Simulation summary

crystal & space group & method & volume [A^3/atom] & observed \\
\hline
rock-salt potassium fluoride & - & RPBE & 21.8 & volume 19.11 Å³/atom (diffraction) \\
SrCu2O2 & I41/amd & DFT (r2SCAN) & 14.6 & - \\
anglesite (lead sulphate) & Pnma, no. 62 & RPBE & 15.9 & - \\
orthorhombic FeBaF4 & Cmc21, no. 36 & hybrid DFT (HSE06) & 15.6 & volume 15.33 Å³/atom (diffraction) \\